Computed values

PBE0@PBE gives monoclinic Cd₅S₄Se in Cm ((010) biaxial strain, ε = +2%) a calculated band gap of 2.26 eV.

LDA gives HfTiS4 in P-4m2 a calculated band gap of 0.16 eV.

WC gives BaCaTi2O6 in Fm-3m a calculated band gap of 1.78 eV.

PBEsol predicts that monoclinic WGeSi in C2/m ((010) biaxial strain, ε = +2.4%) has a calculated band gap of 0.00 eV.

PBEsol predicts that LaMnZn2 in P4/mmm (spins alternating (100) planes) has a calculated band gap of 0.00 eV.

vdW-DF2 predicts that rhombohedral Sn₃SiO₈ in R-3 has a calculated band gap of 1.20 eV.

PBEsol gives orthorhombic SnKI₂Br in Amm2 (external pressure of 6 GPa) a calculated band gap of 0.00 eV.

WC gives L12 Fe3Al in Pm-3m (spins alternating (111) planes) a calculated band gap of 0.00 eV. In the lab, Fe3Al (Fm-3m) shows a band gap of 0 eV (metallic, no gap).

r2SCAN predicts that SnSiO4 in C2 has a calculated band gap of 3.63 eV.

PBE gives AuScSeTe in P3m1 (at 2 GPa) a calculated band gap of 0.00 eV.

HSE06@PBE predicts that KO3Cl phase II in R3m has a calculated band gap of 6.76 eV. Measurements on KO3Cl (P21/m) find a band gap of 8.0 eV (reflection and photoemission yield spectra).

HSE06 predicts that zinc-blende indium monophosphide in F-43m has a calculated band gap of 1.46 eV. Experimentally, InP (F-43m) has a band gap of 1.29 eV (298 K).

HSE06 gives orthorhombic Ti₂HfBaO₇ in Imma a calculated band gap of 4.09 eV.

HSE06@PBE gives tetragonal lead(II) zirconate (PbZrO₃) in P4mm ((001) biaxial strain, ε = -2.25%) a calculated band gap of 3.19 eV.

PBEsol gives vacancy-ordered double perovskite cesium chlorostannate ((001) biaxial strain, ε = -1%) a calculated band gap of 2.52 eV. Experimentally, unstrained Cs2SnCl6 (vacancy-ordered double perovskite, Fm-3m) has a band gap of 3.9 eV.

PBE gives a two-dimensional (2D) nanosheet of AuHO₂ (uniaxial strain εxx = -0.75%, x ∥ shortest lattice vector) a calculated band gap of 1.44 eV.